Calculated properties

Task: estimate the LDA result for Zr3V (space group Fm-3m, cubic).
Answer: N(E) within ~0.4 eV of EF 1.791 states/eV per atom, spin polarization near the Fermi level -4.20 % and maximum atom-resolved spin moment 1.006 Bohr magnetons

Q: What does PBEsol give for NbVB (space group P3m1, trigonal)?
A: The atomic volume is 12.8 Å³/atom.

Q: What does r²SCAN give for B1 barium telluride?
A: The atomic volume is 44.2 Å³/atom.
Measurements on it find a volume of 42.62 Å³/atom (diffraction).

Task: estimate the PBEsol result for body-centered cubic metallic lithium (-1.6% biaxial strain in the (001) plane).
Answer: ab-plane ρ × λ 9.407 10⁻¹⁶ Ω m², product of resistivity and electron mean free path along the c direction 9.450 10⁻¹⁶ Ω m², energy difference ΔE with respect to the unstrained lattice -0.119 meV/atom and average in-plane stress (tensile positive) -0.011 GPa

Q: What does PBEsol give for rock-salt NbC (space group Fm-3m) (at 7.5 GPa)?
A: The EPC constant λ is 0.749 and the electron MFP at 300 K is 4.592 nm.
As measured, NbC (Fm-3m) at ambient pressure has an electron–phonon coupling constant of 0.61.

Task: estimate the GFN1-xTB (tight binding) result for 3C-silicon carbide (+3% biaxial strain in the (110) plane, other dimensions held).
Answer: hole conductivity effective mass (directional harmonic mean) 0.741 m0, energy difference ΔE with respect to the unstrained lattice 30.45 meV/atom and average in-plane stress (tensile positive) 13.54 GPa
Experiment gives unstrained SiC (3C, F-43m) a hole mass of 0.45 m_e.

Task: estimate the PBEsol result for AlB2P2As (space group I-4m2, tetragonal) (remark: doubtful).
Answer: conduction-band effective mass 0.38 m0

Q: What does PBEsol give for TiSiC2 (space group R3m, rhombohedral)?
A: The cell parameter a is 3.169 Å, the cell length c is 15.99 Å, the density ρ is 3.582 g/cm3, the avg. NN distance rNN is 1.927 Å, the shortest C–X distance (X in the first shell) is 1.900 Å and the distance from C to its farthest first-shell neighbor is 2.068 Å.

Task: estimate the revPBE result for B2 ScAg (space group Pm-3m) (at 5 GPa).
Answer: atomic volume 19.5 Å³/atom
When ScAg (Pm-3m) at ambient pressure is measured, the volume is 19.86 Å³/atom (diffraction).

Task: estimate the PET-OMAD-S (machine-learned potential) result for defect chalcopyrite cadmium thiogallate (at 1.5 GPa) (remark: without LO-TO splitting).
Answer: ω_max(Γ) 367 cm⁻¹
Experiment gives CdGa2S4 (I-4) at ambient pressure a highest zone-centre phonon of 367 cm⁻¹ (infrared reflectivity).

Task: estimate the PBEsol result for WN (tungsten mononitride) (space group P63/mmc, hexagonal).
Answer: C13 312.4 GPa, C33 527.7 GPa, C44 87.19 GPa, Poisson's ratio (Hill) 0.364, aggregate compressional wave velocity VP 5.810 km/s and transverse wave speed cT in a polycrystalline solid 2.685 km/s

Task: estimate the PBEsol result for GaInP2 (space group P3m1, trigonal).
Answer: E_form -0.26 eV atom⁻¹

Task: estimate the PBEsol result for HfSiC2 (space group P3m1, trigonal) (at 2 GPa).
Answer: calculated bandgap 1.18 eV

Q: What does PBE give for hexagonal niobium diboride (+2% uniaxial strain along [11-20]) (remark: without LO-TO splitting)?
A: The ω_max(Γ) is 773 cm⁻¹.

Q: What does PBEsol give for SnSi3O8 (space group Immm)?
A: The atomic volume is 8.9 Å³/atom.

Q: What does r²SCAN give for TaW2N3 (space group P-6m2, hexagonal)?
A: The E_form is -0.52 eV atom⁻¹.

Q: What does PBEsol give for body-centered cubic vanadium?
A: The Debye temperature ΘD from the average sound velocity is 342.0 K.
In experiments on it, the Debye temperature is 380 K (compiled low-temperature limit).

Q: What does HSE06@PBE give for La2Se2S (space group P-3m1, trigonal)?
A: The calculated direct band gap is 2.761 eV.

Task: estimate the PBE0 result for AlBPSb (space group P3m1, trigonal).
Answer: calculated bandgap 1.98 eV

Q: What does optB88-vdW give for frankdicksonite (barium fluoride)?
A: The conduction-band effective mass is 0.48 m0.

Task: estimate the PBE result for K2MgZnF6 (space group Fm-3m, cubic) (remark: doubtful).
Answer: hole conductivity effective mass (directional harmonic mean) 4.497 m0

Q: What does PBEsol on HSE06 bands + SOC give for AlBN2 (space group R3m, rhombohedral) (-1.6% biaxial strain in the (0001) plane)?
A: The isotropic average of the electron mobility at T = 300 K is 307.5 cm²/Vs, the mean electron mobility in the plane of strain at 300 K is 244.6 cm²/Vs, the electron mobility perpendicular to the strained plane at 300 K is 433.4 cm²/Vs, the hole mobility at 300 K averaged over x, y and z is 39.86 cm²/Vs, the average hole mobility in the strained plane at 300 K is 54.61 cm²/Vs and the out-of-plane hole mobility at 300 K (normal to the strain plane) is 10.37 cm²/Vs.

Task: estimate the HSE03 result for InAlNSb (space group P3m1, trigonal).
Answer: calculated bandgap 0.00 eV

Q: What does r²SCAN give for Ge2SiC (space group P-4m2, tetragonal) (-3% biaxial strain in the (001) plane)?
A: The calculated bandgap is 0.00 eV.